First-principles data

At the hybrid DFT (HSE06) level, rubidium germanium trichloride (RbGeCl3) [P21/m, monoclinic] shows a theoretical smallest direct gap of 4.63 eV and a theoretical band gap including spin-orbit coupling of 4.61 eV. When it is measured, the optical gap is 3.9 eV (powder, UV-visible absorption edge).
At the hybrid DFT (HSE06) level, magnesium monosulfide (MgS) [P63/mmc, hexagonal] shows a theoretical smallest direct gap of 3.72 eV.
At the r2SCANh level, distrontium stannate (Sr2SnO4) [Cmce, orthorhombic] shows a magnetic moment per atom of 0.00 μB/atom.
According to DFT (r2SCAN), NiPtSi [P-62m] has a formation energy of -0.62 eV per atom.
According to r2SCAN+rVV10, a (110)-oriented surface of ordered Mg0.5Cd0.5Te0.25S0.75 [Pmn21, orthorhombic] has a specific surface energy of 0.54 J/m².
At the DFT (r2SCAN) level, CsNa2SrPd6B2 [P6/mmm] shows a G of 26 GPa and an elastic modulus (E) of 69 GPa.
According to r2SCAN+D4, NbTe2 [R3m] has a formation energy of -0.55 eV per atom.
At the DFT (r2SCAN) level, GaFe8Ge2 [Immm, orthorhombic] shows a V/N of 12.8 Å³ per atom.